Simulation summary

Q: What does HSE06@PBE give for Sr2TeO5 in C2/c?
A: The computed band gap Eg is 4.23 eV.

Task: estimate the HSE06@PBE result for Si5C4Ge in I-4 (+1% biaxial strain in the (001) plane).
Answer: computed smallest direct gap 1.934 eV

Task: estimate the PBE result for WRuIrCo in Pmmm.
Answer: density of states within about 0.2 eV of the Fermi energy 0.515 states/eV per atom and mean magnitude of the group velocity on the Fermi surface 4.753 10⁵ m/s

Q: What does r²SCAN give for M-YTaO₄ in C2/c?
A: The total-energy difference E − E_P4̄m2 is -233.2 meV per atom.

Q: What does PBEsol give for Co8GeN in P-42m?
A: The density of states within about 0.2 eV of the Fermi energy is 1.070 states/eV per atom, the spin polarisation near the Fermi level is -27.89 % and the highest spin magnetic moment among all atomic sites is 1.299 μ_B.

Q: What does PW91 give for a 2D sheet of AsSbSTe₂?
A: The electron affinity is 4.19 eV.

Q: What does MACE-MPA-0 (machine-learned potential) give for trigonal Nb₂C in P3̄m1 (under biaxial strain of +1.6% in the (0001) plane) (remark: without LO-TO splitting)?
A: The highest optical phonon frequency at Γ is 528 cm-1.

Task: estimate the PET-OMat-S (machine-learned potential) result for SnO2 in Pbca.
Answer: volume per atom 13.2 Å3/atom
When SnO2 (P42/mnm) is measured, the volume is 11.91 Å³/atom (diffraction).

Task: estimate the PBEsol result for HfTiSiGe in Pm (-1% biaxial strain in the (001) plane).
Answer: computed band gap Eg 0.00 eV

Q: What does PBE give for alpha-WO₃ in P4/ncc (under biaxial strain of +3% in the (100) plane)?
A: The volume per atom is 14.8 Å3/atom.
Experiment gives unstrained WO3 (P4/ncc) a volume of 13.74 Å³/atom (diffraction).

Q: What does PBE give for Na4Cl3Br in I4/mmm (+1.5% biaxial strain in the (100) plane)?
A: The computed smallest direct gap is 4.623 eV.

Q: What does RPBE give for Fe2Co3Ni in Cm (+2.25% biaxial strain in the (100) plane)?
A: The net magnetic moment μ is 1.87 Bohr magnetons per atom.